Calculated properties

We ran HSE06 on Y2NiSi2 in C2/m and found that its N(E) within ~0.4 eV of EF is 0.489 states/eV per atom.

We ran HSE06 on Os substituting for Fe (next to 7 Fe, 3 Ni and 4 P) in Fe2NiP in P1 (1 in 16) and found that its N(E) within ~0.4 eV of EF is 0.316 states/eV per atom, its spin polarization ratio near the Fermi energy is -29.24 %, its net spin magnetisation per cell is 41.32 μ_B and its largest local spin magnetic moment μ_spin is 3.123 μ_B.

When Ti substituting for V in A15 V3Sn in Pm-3n (1 in 24) is calculated with r2SCAN, the N(E) within ~0.4 eV of EF is 1.263 states/eV per atom.

When AgPd4Ti3 in Pmma is calculated with PBEsol, the N(E) within ~0.4 eV of EF is 0.887 states/eV per atom, the spin polarization ratio near the Fermi energy is 4.21 % and the largest local spin magnetic moment μ_spin is 0.284 μ_B.

We ran mBEEF on Pd9Mg2Ca in P4/mmm and found that its N(E) within ~0.4 eV of EF is 0.788 states/eV per atom.

We ran optPBE-vdW on Y(Sc)⁰ in Zn6ScY in P4/mmm (32-atom supercell) and found that its N(E) within ~0.4 eV of EF is 0.301 states/eV per atom.

We ran r²SCAN+rVV10 on V3Te2 in Fmmm and found that its N(E) within ~0.4 eV of EF is 0.684 states/eV per atom.

When Pt(Au)⁰ in AuPtCa2 in Amm2 (24-atom supercell) is calculated with HISS, the N(E) within ~0.4 eV of EF is 0.293 states/eV per atom.

When V(O)⁰ in Hf6O in R-3 (28-atom supercell) is calculated with r2SCAN, the N(E) within ~0.4 eV of EF is 0.578 states/eV per atom.

When IrGa4Al in I4/mcm is calculated with SCAN, the N(E) within ~0.4 eV of EF is 0.342 states/eV per atom.

When Ga4InP2N2Sb in Imm2 is calculated with r2SCAN, the N(E) within ~0.4 eV of EF is 0.155 states/eV per atom.

We ran r²SCAN-L on a neutral O vacancy (2-fold site) in SnZnGe2O6 in R3 (40-atom cell) and found that its N(E) within ~0.4 eV of EF is 0.004 states/eV per atom.

When Hf(Ti) in NiCo3Ti2 in R-3m (1/8 substitution) is calculated with HSE06 (remark: doubtful: the cells may be in different spin or electronic states, so their differences needn't come from the stated change), the N(E) within ~0.4 eV of EF is 0.514 states/eV per atom.

When AlFe (Pm-3m) is measured, the ordered moment is 0 μB (for Fe). We ran LDA on CsCl-type AlFe and found that its N(E) within ~0.4 eV of EF is 1.263 states/eV per atom, its spin polarization ratio near the Fermi energy is -45.05 % and its largest local spin magnetic moment μ_spin is 0.620 μ_B.

We ran PBEsol on Ag(Ni) (next to 10 Cu and 2 Ni) in Cu7Ni5 in C2/m (1/15 substitution) and found that its N(E) within ~0.4 eV of EF is 1.080 states/eV per atom.

We ran r²SCAN+rVV10 on Fe(Ni) in ZnNiRuHf in Pmmm (1/8 substitution) and found that its N(E) within ~0.4 eV of EF is 0.289 states/eV per atom, its spin polarization ratio near the Fermi energy is -18.60 %, its net spin magnetisation per cell is 1.753 μ_B and its largest local spin magnetic moment μ_spin is 2.280 μ_B.

We ran HSE06 on Pd3BaGe in Imma and found that its N(E) within ~0.4 eV of EF is 0.352 states/eV per atom.

We ran HSE06 on CuTi2Sb3 in P-4m2 and found that its N(E) within ~0.4 eV of EF is 0.455 states/eV per atom.

We ran HISS on V(Se)⁰ in Sc2Se in P-3m1 (27-atom supercell) and found that its N(E) within ~0.4 eV of EF is 0.840 states/eV per atom.

We ran PBEsol on Zn2Mg5Sr in Immm and found that its N(E) within ~0.4 eV of EF is 0.463 states/eV per atom.

When V(Ge)⁰ in ordered Hf0.5Zr0.5Ge in R-3m (52-atom supercell) is calculated with HSE06, the N(E) within ~0.4 eV of EF is 0.208 states/eV per atom.

When Mg2Sc2Ir4B in I4/mmm is calculated with r2SCAN, the N(E) within ~0.4 eV of EF is 0.260 states/eV per atom.

We ran r2SCAN on In substituting for Mg in Mg2YPt9 in P4/mmm (1 in 4) and found that its N(E) within ~0.4 eV of EF is 0.712 states/eV per atom.

When Ta(Gd) in V2GdO4 in I41/amd (1/4 substitution) is calculated with HSE06 (remark: not the ground state), the N(E) within ~0.4 eV of EF is 0.137 states/eV per atom, the spin polarization ratio near the Fermi energy is 100 %, the net spin magnetisation per cell is 43 μ_B and the largest local spin magnetic moment μ_spin is 6.932 μ_B.

When As(N) (next to 2 Mg and 4 Zr) in Zr3MgN4 in I4/mmm (1/20 substitution) is calculated with PBEsol, the N(E) within ~0.4 eV of EF is 0.219 states/eV per atom.

We ran r2SCAN on W(Hf) in ZnZrHfMg in P4mm (1/8 substitution) and found that its N(E) within ~0.4 eV of EF is 0.665 states/eV per atom.

We ran PBEsol on Zn(Ga) in GaCo3Sc4 in P4/mmm (1/4 substitution) and found that its N(E) within ~0.4 eV of EF is 0.551 states/eV per atom, its spin polarization ratio near the Fermi energy is 9.77 % and its largest local spin magnetic moment μ_spin is 0.400 μ_B.

When H(i)⁰ in Ga3Y10Sb3 in P-62m (32-atom supercell) is calculated with PBEsol, the N(E) within ~0.4 eV of EF is 0.753 states/eV per atom.

We ran BEEF-vdW on NiRh4La2As3 in C222 and found that its N(E) within ~0.4 eV of EF is 0.819 states/eV per atom, its spin polarization ratio near the Fermi energy is -6.85 % and its largest local spin magnetic moment μ_spin is 0.303 μ_B.

We ran HSE06 on Cu substituting for Ru in Mo3Ru in Pm-3n (1 in 8) and found that its N(E) within ~0.4 eV of EF is 0.815 states/eV per atom.

We ran r²SCAN+SOC on Ag(i)⁰ in Al4Ag6Y in P-6m2 (33-atom supercell) and found that its N(E) within ~0.4 eV of EF is 0.274 states/eV per atom.

When Al substituting for Ga (14-fold site) in Rh2NiGa3 in P4/mmm (1 in 12) is calculated with OFR2, the N(E) within ~0.4 eV of EF is 0.453 states/eV per atom.